Q: What does HSE give for MgAl2Te4 (magnesium aluminum telluride) (space group I-4, #82)?
A: The theoretical energy gap is 2.93 eV.

Q: What does r²SCAN+DMFT at 600 K with a fixed double counting give for the Ta-Mo compound Ta5Mo11 (space group P4/mmm, #123) (double counting: fixed, bands: r2scan, kelvin: 600)?
A: The minimum of the magnetic-ion character at the VBM and at the CBM (DMFT, 0 if gapless or if the gap is set by a wide band) is 0.00 %.

Task: estimate the r²SCAN result for K4ZnP2 (potassium zinc phosphide) (space group R-3m, #166).
Answer: ΔEf -0.53 eV atom⁻¹

Q: What does r²SCAN give for cobalt (space group Fm-3m, #225)?
A: The maximum atomic magnetic moment μ_max is 1.95 μ_B, the μ_0M_s is 1.98 T, the abs(P(EF)) is 59 % and the energetic preference for ferromagnetism over the lowest-lying alternative ordering is 267 meV per magnetic atom.
In the lab, it shows a saturation magnetisation of 1.759 T (γ). In the lab, Co (cubic close-packed (fcc), nanocrystalline, Fm-3m) shows an ordered moment of 1.8 μB (film, 21.6 nm, for Co, 300 K, SQUID magnetometry).

Q: What does HSE06+D3 give for defect chalcopyrite zinc gallium telluride?
A: The magnetization M is 0.00 μB per atom.

Q: What does diffusion Monte Carlo on cohesion (with LDA's fixed nodes, against r²SCAN) give for Ca4N2BrF (space group Pm, #6)?
A: The change in cohesive energy on going from DFT to diffusion QMC is -0.18 eV atom⁻¹.

Q: What does r²SCAN+rVV10 give for Ca5Bi2Te2S6 (space group P-3m1)?
A: The theoretical energy gap is 1.82 eV.

Q: What does r²SCAN give for SrMg2Ga2N4 (strontium magnesium gallium nitride) (space group Cm, #8)?
A: The theoretical density is 4.77 g/cm³, the energy above the convex hull of competing phases is -28 meV per atom and the cohesive energy per atom is 4.17 eV atom⁻¹.
In experiments on SrMg2Ga2N4 (tetragonal, I4/m), the density is 4.77 g/cm³ (173 K, calculated from X-ray cell).